Calculations on orthorhombic Sn2PbBaO6 in Imm2 with DFT-PBEsol yield a density of 8.117 g/cm³, a mean distance to the nearest neighbour of 2.175 Å, a lattice constant a of 5.811 Å, a lattice constant b of 8.156 Å, a lattice constant c of 5.852 Å and a mean distance from the Pb site to its 5 nearest neighbours of 2.611 Å.

Calculations on orthorhombic TiHf2CN2 in Imm2 (+1.5% biaxial strain in the (001) plane) with DFT-r2SCAN yield a longest distance from N to its first shell of neighbours of 2.279 Å and a strain normal to the (001) plane of -0.789 %.

When Ca2SiO4 (P21/c) is measured, the volume is 12.32 Å³/atom (diffraction). With rigid-ion Morse (force field), we obtain for α-calcium orthosilicate in P-3m1 a volume of 13.2 Å³ per atom.

Calculations on hexagonal boron nitride in P-6m2 (+1.5% shear strain between [1-100] and [0001]) with GFN1-xTB (tight binding) yield an energy relative to the unstrained cell of 0.000 meV/atom and a shear stress of 0.005 GPa.

Calculations on cubic TiZrBa2O6 in Fm-3m (+1% uniaxial strain along [110]) with rigid-ion Morse (force field) (remark: without LO-TO splitting) yield a highest zone-center phonon of 850 cm⁻¹.

With DFT-PBEsol, we obtain for monoclinic SnGe2Si3N8 in Pm (+1.2% biaxial strain in the (001) plane) a longest distance from Si to its first shell of neighbours of 1.821 Å and a strain normal to the (001) plane of -1.172 %.

Calculations on Y2Sc2AlInN6 in P2/m with DFT (LDA) yield an electron effective mass of 0.36 electron masses.

Calculations on tetragonal Nb2CdSe6 in P42/mnm with DFT-PBE yield a volume of 26.1 Å³ per atom.